Computed values

HISS gives HfNi3 in Pm-3m a cell volume per atom of 12.5 Å^3/atom.
PET-OMAD-S (machine-learned potential) gives Mo2Ru2CN in Imm2, no. 44 a cell volume per atom of 11.7 Å^3/atom.
WC predicts that SiSn in P-6m2 (at 1.5 GPa) has a cell volume per atom of 26.2 Å^3/atom.
rev-vdW-DF2 predicts that Au4Ge4BiSb3 in P3m1, no. 156 (remark: doubtful: it includes the strain energy of another functional's geometry) has a formation energy from the elements of 0.06 eV atom⁻¹.
PBEsol predicts that Pd7Pb in I4/mmm, no. 139 has an electronic density of states near the Fermi level (within about 0.2 eV) of 1.258 states/eV per atom, a polycrystalline shear modulus in the Voigt-Reuss-Hill approximation of 46.40 GPa, an aggregate Young's modulus Y (VRH) of 128.2 GPa, a stiffness matrix element C11 of 211.7 GPa, a stiffness matrix element C12 of 164.4 GPa and a stiffness matrix element C13 of 165.6 GPa.
PET-OMAD-S+D3(BJ) (machine-learned potential) gives Mo3S3Se2Te in P3m1 (+0.8% uniaxial strain along [1-100]) a frequency of the lowest Γ-point optical mode (negative values denote imaginary frequencies) of 29.25 cm-1.
AM05 predicts that Pd2AuZn3 in P4/mmm, no. 123 (10 GPa) has an electronic density of states near the Fermi level (within about 0.2 eV) of 0.285 states/eV per atom.
r2SCAN gives In2SnBr2I2 in C2/m a cell volume per atom of 38.1 Å^3/atom.
PBEsol predicts that HgSnAsSb in I212121, no. 24 has a calculated band gap of 0.00 eV.
v2-sregTM gives Mg2Ni4AsP3 in Amm2 (+1.8% shear strain between [100] and [001]) an electronic density of states near the Fermi level (within about 0.2 eV) of 0.436 states/eV per atom.
PET-OMAD-S (machine-learned potential) gives Ta3AlB8 in P6/mmm, no. 191 (remark: without LO-TO splitting) a highest-frequency Γ mode without LO–TO splitting of 866 cm-1.
r2SCAN gives RuCu2Ti in F-43m a cell volume per atom of 13.2 Å^3/atom.
PBEsol predicts that FeRh2In in R-3m (remark: not the ground state) has an electronic density of states near the Fermi level (within about 0.4 eV) of 0.928 states/eV per atom, a highest zone-center phonon frequency of the computed cell of 218.6 cm-1 and a largest atomic spin magnetic moment of 3.309 μB.
PET-OMat-S (machine-learned potential) gives RbK3Na2As2 in P3m1, no. 156 (-1% [11-20] uniaxial strain) (remark: without LO-TO splitting) a highest-frequency Γ mode without LO–TO splitting of 158 cm-1.
mBJ predicts that MgSc2O4 in R3m has a reciprocal of the direction-averaged inverse hole effective mass of 3.629 m_0.
rVV10 gives Mg2V2IBr7 in Cm, no. 8 (remark: not the ground state) a formation energy from the elements of -1.39 eV atom⁻¹.
PBEsol predicts that CsNaSe in P-6m2, no. 187 has an electron band mass of 0.24 m_0.
r2SCAN gives B2 ScZn in Pm-3m, no. 221 a cell volume per atom of 18.5 Å^3/atom. Experimentally, it has a volume of 18.80 Å³/atom (diffraction).
r2SCAN predicts that LaCu2Pt3 in Cmmm, no. 65 has a cell volume per atom of 17.4 Å^3/atom.
LDA gives scheelite SrWO4 in I41/a (-1.6% uniaxial strain along [110]) a calculated direct band gap of 4.401 eV.
PET-MAD-S 1.6 (machine-learned potential) gives TaWRu4Ir2 in C2/m, no. 12 a cell volume per atom of 14.4 Å^3/atom.
r2SCAN gives Ba4Y3LuO10 in Cm, no. 8 (biaxial ε∥ = -1%, (010) plane) a longest Ba–X distance (X = first-shell neighbor) of 2.940 Å and a lattice strain Δd/d0 of the (010) planes of 0.974 %.
r2SCAN+D3(BJ)-ATM gives TiZrSn2Sb2 in P4mm an electronic density of states near the Fermi level (within about 0.2 eV) of 0.446 states/eV per atom.
PBEsol predicts that TaCoAl5 in P4/mmm, no. 123 has a calculated band gap of 0.00 eV.